Calculated properties

We ran PET-OMat-S (machine-learned potential) on HfPtZn (P-62m) and found that its elastic stiffness constant C44 is 69.26 GPa, its Γ-point frequency of the computational cell's topmost phonon branch is 202.9 cm⁻¹, its Poisson's ratio (Hill) is 0.336, its aggregate compressional wave velocity V_P is 4.016 km s⁻¹, its speed of sound (shear waves, polycrystal) is 1.995 km s⁻¹ and its Θ_D (elastic) is 257.7 K.
When BaHgGa2Al (I-4m2) is calculated with PET-MAD-S 1.6 (machine-learned potential), the volume per atom is 23.8 Å³ per atom.
When B7P2As3Sb2 (R3m) is calculated with r2SCAN, the a-axis length is 3.433 Å, the unit cell dimension c is 58.98 Å, the crystal density is 5.014 g/cc and the ⟨d_NN⟩ is 2.047 Å.
We ran PBEsol on cubic Au2MgY (Fm-3m) and found that its ΔH_f is -0.78 eV per atom.
When monoclinic BaPd2Sn2 (C2/m) ([100] axis strained uniaxially by +1.6%) is calculated with MACE-MPA-0 (machine-learned potential), the lowest q = 0 optical phonon frequency ν_opt (minus sign if imaginary) is 56.66 cm⁻¹.
We ran LDA on orthorhombic AuCu4In3 (Pmm2) and found that its D(E) averaged from about 0.4 eV below to about 0.4 eV above E_F is 0.383 states/eV per atom.
We ran mBEEF on In3AlAs2Bi2 (P3m1) (on the lattice of In3AlAs2Sb2) and found that its D(E) averaged from about 0.2 eV below to about 0.2 eV above E_F is 0.076 states/eV per atom.
We ran PBEsol on trigonal LaLiSTe (P3m1) and found that its volume per atom is 28.5 Å³ per atom.
When W3N2 (R-3c) is calculated with rSCAN, the theoretical electronic band gap is 0.00 eV.
When tetragonal NiV (P4/mmm) is calculated with LDA, the elastic stiffness constant C13 is 178.2 GPa, the elastic stiffness constant C33 is 404.2 GPa, the elastic stiffness constant C44 is 153.4 GPa, the Poisson's ratio (Hill) is 0.326, the aggregate compressional wave velocity V_P is 6.768 km s⁻¹ and the speed of sound (shear waves, polycrystal) is 3.438 km s⁻¹.
When orthorhombic Li2O2Pt (Immm) is calculated with PET-OMat-S (machine-learned potential), the volume per atom is 10.8 Å³ per atom.
When scheelite-type calcium tungstate is calculated with r2SCAN (remark: without LO-TO splitting), the highest Γ-point phonon frequency is 926 cm⁻¹. Measurements on it find a highest zone-centre phonon of 912 cm⁻¹ (scheelite, quoted from earlier observation).
When rhombohedral CsH2KPt (R3m) is calculated with SevenNet-l3i5 (machine-learned potential) (remark: without LO-TO splitting), the highest Γ-point phonon frequency is 2590 cm⁻¹.
When MgLaScZrO (Pmmm) is calculated with SOGGA11, the volume per atom is 20.5 Å³ per atom.
When orthorhombic CuNiRhZr (Pmmm) ([001] axis strained uniaxially by +1.5%) is calculated with HSE06, the D(E) averaged from about 0.2 eV below to about 0.2 eV above E_F is 0.180 states/eV per atom, the avg. Fermi velocity v_F is 4.412 10⁵ m/s, the elastic strain energy is 1.841 meV/atom and the uniaxial stress σ (positive in tension) is 2.658 GPa.
When monoclinic C2HgN2S2 (C2/m) (under an applied pressure of 1 GPa) is calculated with HSE06+D3, the a-axis length is 10.79 Å, the cell parameter along the b axis is 3.939 Å, the unit cell dimension c is 6.323 Å, the crystal density is 3.922 g/cc, the ⟨d_NN⟩ is 1.481 Å and the shortest Hg nearest-neighbour distance is 2.419 Å. Experimentally, C2HgN2S2 (C2/m) has a = 10.878, b = 4.042, c = 6.435 Å (single crystal, single-crystal diffraction, on the paper's own axes). Experimentally, C2HgN2S2 (C2/m) at ambient pressure has a density of 3.71 g/cm³.
We ran PBEsol on cubic hafnium(IV) nitride ([110] axis strained uniaxially by -1.5%) (remark: doubtful) and found that its static dielectric constant ε_0 is 35.5. In experiments on Hf3N4 (amorphous), the static permittivity is 30 (film, grown by atomic layer deposition).
We ran PBEsol on Fr2CaCl4 (I4/mmm) (remark: doubtful) and found that its m_h* (harmonic average over directions) is 2.392 m_e.
We ran rev-vdW-DF2 on monoclinic S2Se4TiZr2 (C2/m) and found that its ΔH_f is -1.41 eV per atom.
When tetragonal MoNZr (P4/nmm) is calculated with HSE06, the ΔH_f is -1.22 eV per atom.
When tetragonal BaCoP2Rh (I-4m2) is calculated with r2SCAN (remark: without LO-TO splitting), the highest Γ-point phonon frequency is 379 cm⁻¹.
We ran optPBE-vdW on cubic AgLaMg2 (F-43m) (remark: without LO-TO splitting) and found that its highest Γ-point phonon frequency is 209 cm⁻¹.
When orthorhombic Ga2LuN3 (Imm2) is calculated with r2SCAN, the m_h* (harmonic average over directions) is 1.334 m_e.
We ran HSE06 on CuSnAsSe (R3m) (on the lattice of CuGeAsSe) (remark: doubtful) and found that its theoretical minimum direct band gap is 0.446 eV.